- MoSnS4 in Cmmm, no. 65: GGA-PBEsol cell volume per atom 20.8 Å3/atom
- CuFePt2F12 in P-1, no. 2, -2.25% uniaxial strain along [100]: GGA-PBEsol cell volume per atom 12.6 Å3/atom
- Chevrel-phase NaMo6Se8: GGA-PBEsol cell volume per atom 20.2 Å3/atom; vs measured: volume = 20.66 Å³/atom (300 K, diffraction)
- Er4Mn3Sn8 in Pmm2: GGA-PBE cell volume per atom 24.2 Å3/atom
- InGaSe2 in R3m, no. 160, at 4 GPa: rVV10 cell volume per atom 25.4 Å3/atom
- Ca3Ag3PAs2 in P-6: GGA-PBEsol cell volume per atom 20.1 Å3/atom
- SnSi3C2Ge2 in Pmm2, no. 25, +1.5% uniaxial strain along [010]: GGA-PBEsol cell volume per atom 16.4 Å3/atom
- Li2AuGe in F-43m, no. 216, at 3 GPa: GGA-PBEsol cell volume per atom 14.0 Å3/atom; vs measured: Li2AuGe (F-43m) at ambient pressure: volume = 14.68 Å³/atom (diffraction)